Simulation summary

Compound; Symmetry; Method; Bulk modulus B0 [GPa]; experiment
Cs2InCl5; I4mm; DFT-PBEsol; 10; -
La₂Rh₄CuNiB₂; I4/mmm, tetragonal; SevenNet-l3i5 (machine-learned potential); 144; -
Ga2SeTe2; Imm2; MACE-MPA-0 (machine-learned potential); 27; Ga2SeTe2 (defect zincblende, semi-periodic 2D vacancy structures, F-43m): bulk modulus = 40.5 GPa (powder, 300 K, high-pressure X-ray diffraction in diamond anvil cell)
Cd2PAt; I-42d; PET-MAD-S 1.6+D3(BJ) (machine-learned potential); 36; -
Sr₆S₅Se; C2/m, monoclinic; MACE-MPA-0 (machine-learned potential); 46; -
MgPbTi₂O₆; Pmm2, orthorhombic; DFT-PBEsol; 65; -
LaNiAl₃; I4mm, tetragonal; DFT-PBEsol; 92; -
Mg₆CuGa; I4/mmm, tetragonal; DFT-PBEsol; 46; -